Computed values

[SevenNet-0 (machine-learned potential)] Rh3Cu4 in #139: shear modulus (VRH average) = 40.27 GPa, Young's modulus E in the Hill approximation = 112.2 GPa, elastic constant C11 = 251.0 GPa, elastic constant C12 = 126.8 GPa, elastic constant C13 = 156.1 GPa, elastic constant C33 = 199.5 GPa
[r2SCAN meta-GGA] Bi2Se3(100) slab in #11, 21.7 Å slab: E_surf = 0.12 J m⁻²
[HSE06 hybrid DFT] K5HBr4 in I4/mmm, Rb substitutional on K (next to 6 Br), 1 in 15: calculated largest energy gap near the Fermi level = 4.136 eV, calculated E_LUMO − E_HOMO = 4.136 eV
[HSEsol] BaMg2AgSi(100) slab in #107, 9.1 Å slab: electronic density of states near the Fermi level (within about 0.2 eV) = 0.387 states/eV per atom
[rVV10] Ti3S4Se2 in #156, neutral V_S center (site 1 of 4), pure-element reservoirs, 36-atom supercell: E_form = 2.82 eV
[r2SCAN+D4+SOC] permingeatite (Cu3SbSe4), Bi_Cu center (site 2 of 2), 1 in every 24 substituted (remark: doubtful: it includes the strain energy of another functional's geometry): ΔE_sub = 1.50 eV
[r2SCAN meta-GGA] Ge3N4 in #141, Pt_Ge center (6-fold site), 1 in every 12 substituted: ΔE_sub = 1.44 eV
[GGA-PBEsol] MoSi2C3 in #186, neutral V_C center (next to 4 Si), 48-atom host supercell: electronic density of states near the Fermi level (within about 0.4 eV) = 0.333 states/eV per atom
[r2SCAN meta-GGA] Mg2Y3(110) slab in #123, 10.4 Å slab: E_surf = 1.00 J m⁻²
[HSE06 hybrid DFT] La2CrGa6(110) slab in #225, 12.6 Å slab (remark: not the ground state; doubtful: it includes the strain energy of another functional's geometry): E_surf = 1.07 J m⁻²
[PBEsol+DMFT] YFe2Ge2 in I4/mmm, As substituting for Ge, 25% As: maximum dynamically screened moment of a d shell in the paramagnetic state = 0.394 μB, largest instantaneous d-shell magnetic moment = 1.765 μB
[HSE06 hybrid DFT] CaCu2Zn3 in #191, neutral V_Ca center, 36-atom host supercell: electronic density of states near the Fermi level (within about 0.4 eV) = 0.355 states/eV per atom
[HSE06 hybrid DFT] In7P2Sb5 in #8, neutral V_In center (site 7 of 7), 42-atom host supercell (remark: doubtful): net spin magnetisation per cell = 0.500 μB, highest spin magnetic moment among all atomic sites = 0.337 μB
[r2SCAN+rVV10] RuCoNi(100) slab in #107, 10.2 Å slab: work function φ = 4.56 eV
[r2SCAN+SOC] Ba2GaAl4Si3 in #115, neutral Ba_Ga center, 40-atom host supercell: electronic density of states near the Fermi level (within about 0.4 eV) = 0.411 states/eV per atom
[PBEsol+DMFT] tetragonal SrMoO4, H_O center, doped with 2.5% hydrogen: maximum dynamically screened moment of a d shell in the paramagnetic state = 0.883 μB, largest instantaneous d-shell magnetic moment = 1.695 μB
[HSE06 hybrid DFT] Sc4Rh2PtGa in R-3m, neutral Sc vacancy (14-fold site), 32-atom cell: electronic density of states near the Fermi level (within about 0.4 eV) = 0.393 states/eV per atom
[r2SCAN meta-GGA] Zr6CN in #163, neutral V_N center, 32-atom host supercell: average nearest-neighbor outward relaxation at the defect site = 0.054 Å, largest atomic shift in the host crystal = 0.074 Å
[r2SCAN meta-GGA] ordered Mg0.75Cd0.25Se0.25Te0.75 in #38: mean interatomic distance between magnesium and its 4 nearest neighbouring atoms = 2.748 Å
[r2SCAN meta-GGA] MgZn2O3(11-20) slab in #164, 7.5 Å slab: calculated direct band gap = 1.029 eV [experiment: MgZn2O3 (alloy, P63mc): band gap 3.99 eV (film, optical transmission)]
[WC] SiC3O8 in #5 (remark: doubtful): hole effective mass (harmonic mean over directions) = 2.683 mₑ
[PET-OMAD-S (machine-learned potential)] NbMo3 in #71: atomic volume = 15.8 A^3/atom
[GGA-PBEsol] SrCa2N2(11-20) slab in #164, 11.8 Å slab: E_surf = 1.04 J m⁻²
[HSE03] ScSH(11-20) slab in #187, 8.7 Å slab: E_vac − E_CBM = 3.38 eV